Computed values

formula	space group	system	method	remark	result	measured
ordered CsCl<sub>0.25</sub>Br<sub>0.75</sub>	Cmmm	(001) biaxial strain, ε = -1.5%	PET-MAD-S 1.6 (machine-learned potential)	-	strain-induced change in total energy 2.029 meV/atom; average in-plane normal stress (+ tensile, − compressive) -0.563 GPa	-
Al5 Mo3 Ru3	Cm	(001) biaxial strain, ε<sub>∥</sub> = +2.4%, ε<sub>⊥</sub> = 0	GGA-PBE	-	near-Fermi-level density of states (DOS, window half-width ≈ 0.4 eV) 0.766 states/eV per atom	-
Ni1 Ru1	P4/mmm	in the NiFe lattice	revPBE	-	computed E<sub>gap</sub> 0.0 eV	-
zinc-blende gallium arsenide	F-43m	-	GGA-PBEsol	without LO-TO splitting	highest optical phonon frequency at Γ 263 cm^-1	highest zone-centre phonon = 267.5 cm⁻¹ (zone-centre TO phonon)
C4 Si1 Ta3	P-43m	-	PET-OMat-S (machine-learned potential)	-	G<sub>H</sub> 55.74 GPa; Hill Young's modulus E<sub>H</sub> 152.9 GPa; elastic stiffness constant C<sub>11</sub> 251.4 GPa; elastic stiffness constant C<sub>12</sub> 172.1 GPa; elastic stiffness constant C<sub>44</sub> 69.99 GPa; Voigt-Reuss-Hill Poisson ratio ν<sub>VRH</sub> 0.372	-
orthorhombic silicon disulfide	-	P = 2 GPa	HSE	-	computed min. direct gap 3.987 eV	-
Cd1 O7 Sb2 Zn1	Imma	-	GGA-PBE	doubtful: it includes the strain energy of another functional's geometry	E<sub>form</sub> -1.2 eV/atom	-
CaF2-type platinum dialuminide	-	-	GGA-PBE	-	wavenumber of the lowest-lying optical phonon at the Brillouin zone centre (negative if imaginary) 229.2 cm^-1	-
O6 Pb2 Sn1 Ti1	P4mm	(001) biaxial strain, ε = +1%	MACE-MPA-0 (machine-learned potential)	-	mean atomic volume 14 Å3/atom	-
wurtzite mercury selenide	P6<sub>3</sub>mc	-	GGA-PBEsol	-	mean atomic volume 29 Å3/atom	HgSe (F-43m): volume = 28.07 Å³/atom (diffraction)
Ag1 Al2 Cu1 Se4	I-4	(001) biaxial strain, ε = -2%	PBE0	-	computed E<sub>gap</sub> 2.9 eV	-
L11 NiCu	-	-2.4% [1-100] uniaxial strain, lateral dimensions fixed	rev-vdW-DF2	-	near-Fermi-level density of states (DOS, window half-width ≈ 0.2 eV) 0.754 states/eV per atom; average Fermi velocity 3.856 10⁵ m/s	-